Calculated properties

rhombohedral CdAl₄ intermetallic [No. 166]
functional: PBEsol
calculated band gap Eg: 0.00 eV

cubic GaB₃P₄ [No. 215]
functional: HSE06
calculated band gap Eg: 1.10 eV

β-GaAlO₃(110) slab, 8.7 Å film
functional: HSE06@PBE
calculated band gap Eg: 4.39 eV
measured: GaAlO3 (alloy, R-3c): band gap 6.45 eV (film, XPS energy-loss onset)

monoclinic hafnium zirconium sulfide HfZrS₆ [No. 6]
functional: PBE0@PBE
calculated band gap Eg: 2.72 eV

orthorhombic GeSi₃(010) slab [No. 44], 12.8 Å film, hydrogen-capped
functional: HSE06@PBE
calculated band gap Eg: 1.15 eV

NbSb3O10 [Cm]
functional: HSE06@PBE
calculated band gap Eg: 2.82 eV

α-Ti(112̄0) slab [No. 194], 10.3 Å film
functional: AM05
calculated band gap Eg: 0.00 eV
measured: bulk Ti (P63/mmc): band gap 0 eV (a metal, no gap)

hexagonal tantalum nitride TaN(101̄0) slab [No. 189], 10.5 Å film
functional: PBE
calculated band gap Eg: 0.00 eV
measured: bulk TaN (ε, hexagonal, P-62m): band gap 0 eV (a metal, no gap)

rhombohedral RbSbF₆(112̄0) slab [No. 148], 11.6 Å film
functional: LDA
calculated band gap Eg: 5.00 eV

Sc3GaAlN5 [Cm]
functional: r²SCAN+rVV10
calculated band gap Eg: 1.21 eV

ScZnInO4 [R3m], (11-20) surface, 8.5 Å film
functional: PBEsol
calculated band gap Eg: 1.87 eV

PtCuSn2, (10-10) film, about 11 Å thick, with Si for the outermost Sn
functional: LDA
calculated band gap Eg: 0.00 eV